Simulation summary

ordered Nb0.8Ta0.2C (space group I4/m, No. 87), constrained to the Hf4TaC5 lattice
functional: DFT-LDA
mean density of states in a window of roughly ±0.2 eV centred on E_F: 0.401 states/eV per atom

intermetallic Ni3Ag3Sn2 (space group P4mm, No. 99), biaxial ε_∥ = -2.4%, (001) plane
functional: r²SCAN
a-axis lattice constant: 3.998 Å
c: 7.809 Å
mass density: 9.807 g/cm3
mean nearest-neighbour (NN) spacing: 2.658 Å
shortest center-to-vertex distance in the Ag coordination polyhedron: 2.761 Å
longest Ag–X distance (X = first-shell neighbor): 3.136 Å

gold nickel fluoride (AuNiF6) (space group P-3, No. 147)
functional: r²SCAN
calculated E_g: 0.00 eV

intermetallic ZrCrIr6 (space group P4/mmm, No. 123), constrained to the VCrIr6 lattice
functional: GGA-PBEsol
magnetic moment: 0.07 μB per atom

intermetallic VPt3 (space group P63/mmc, No. 194)
functional: HSE
cell volume per atom: 14.7 A^3/atom
experiment: VPt3 (Pm-3m): volume = 14.49 Å³/atom (diffraction)

BaPdSiGe2 (space group I4mm, No. 107)
functional: GGA-PBEsol
heat of formation: -0.62 eV/atom

vanadium telluride (VTe3) (space group Cmcm, No. 63)
functional: DFT-LDA
mean density of states in a window of roughly ±0.2 eV centred on E_F: 0.508 states/eV per atom

intermetallic Fe3Cu4 (space group R3, No. 146), (10-10) biaxial strain, ε_∥ = +4.5%, ε_⊥ = 0
functional: HSE
magnetic moment: 1.33 μB per atom

intermetallic CoPtAgCu (space group Pmm2, No. 25)
functional: PBEsol+SOC
magnetic moment: 0.47 μB per atom

palladium magnesium boride (Pd6Mg2B) (space group Fm-3m, No. 225)
functional: r²SCAN
cell volume per atom: 14.5 A^3/atom

lead nickel bromide (PbNi2Br6) (space group P-31m, No. 162)
functional: r2SCAN+rVV10+SOC
magnetic moment: 0.44 μB per atom

intermetallic Pt3Rh2Al (space group Cmmm, No. 65)
functional: GGA-PBEsol
heat of formation: -0.38 eV/atom

KO (space group Cmce), -0.75% uniaxial strain along [100]
functional: DFT-LDA
remark: doubtful
hole eff. mass (directional harmonic avg.): 3.528 mₑ

InSb3S2Te4 (space group Pm, No. 6), biaxial ε_∥ = +2%, (001) plane
functional: rev-vdW-DF2
cell volume per atom: 30.3 A^3/atom

intermetallic NbMnNi2 (space group I4/mmm, No. 139)
functional: r²SCAN
heat of formation: -0.17 eV/atom

C6F8O4 (space group P-1), at 6 GPa
functional: CHGNet 0.3.0+D3(BJ) (machine-learned potential)
remark: without LO-TO splitting
top zone-centre optical mode: 1738 cm^-1

Cs2AgSnBr5Cl (space group I4mm)
functional: r²SCAN
bulk modulus B: 27 GPa

Y3Pd2In3 (space group P-62m)
functional: r2SCAN+D3(BJ)
cell volume per atom: 22.9 A^3/atom

ordered Si0.5Sn0.5 (space group F-43m, No. 216), (111) biaxial strain, ε_∥ = +1.5%, ε_⊥ = 0
functional: PET-OMat-S (machine-learned potential)
minimum optical phonon frequency ω_min at the Γ point (imaginary modes negative): 323.4 cm^-1

intermetallic NbAg2 (space group P6/mmm, No. 191), constrained to the NbCu2 lattice
functional: r²SCAN
mean density of states in a window of roughly ±0.2 eV centred on E_F: 0.233 states/eV per atom
average Fermi velocity: 7.464 10⁵ m/s
Hill shear modulus: 151.1 GPa
Hill Young's modulus E_H: 405.1 GPa
C11: 712.0 GPa
C12: 357.3 GPa

intermetallic Co7Al (space group Fm-3m, No. 225)
functional: PET-OMat-S (machine-learned potential)
cell volume per atom: 11.1 A^3/atom

Cu2ZnGeTe4 (space group Ama2, No. 40)
functional: DFT-LDA
remark: doubtful: it includes the strain energy of another functional's geometry
heat of formation: -0.12 eV/atom

intermetallic ScHf2Fe9 (space group R-3m, No. 166), [0001] axis strained by -4.5%, remaining dimensions unchanged
functional: r²SCAN
magnetic moment: 1.44 μB per atom

C28H12F4N4O2S2 (space group P-1, No. 2), under an applied pressure of 3 GPa
functional: r2SCAN+D4
remark: doubtful
electron band mass: 1.31 mₑ

strontium calcium zirconium oxide (SrCaZr3O8) (space group Cm, No. 8)
functional: DFT-LDA
electron band mass: 1.13 mₑ

intermetallic Hf6CdBi2 (space group P-62m, No. 189)
functional: HSEsol
cell volume per atom: 22.1 A^3/atom

intermetallic BaCoBi2 (space group Cmcm, No. 63), NM calculation
functional: r²SCAN
mean density of states in a window of roughly ±0.4 eV centred on E_F: 0.714 states/eV per atom
ΔE vs. the FM-initialized calculation: 210.2 meV per Co atom

CuAuInAlTe4 (space group I-4, No. 82), (110) biaxial strain, ε_∥ = +1.6%, ε_⊥ = 0
functional: GGA-PBEsol
E(ε) − E(0): 5.590 meV atom⁻¹
⟨σ_∥⟩ (tension positive): 1.837 GPa

intermetallic Pt4Ni3Ga (space group I4/mmm, No. 139)
functional: MS-PBEl
magnetic moment: 0.41 μB per atom

HfZr3GeO10 (space group R3m, No. 160)
functional: GGA-PBEsol
heat of formation: -3.05 eV/atom

TeAsI (space group P3m1, No. 156)
functional: PBEsol+D3(BJ)
remark: doubtful
electron band mass: 0.24 mₑ

intermetallic Co4Pd3Pt2 (space group C2/m, No. 12), constrained to the Co4Pd3Ni2 lattice
functional: PBEsol+DMFT
calculated E_g: 0.00 eV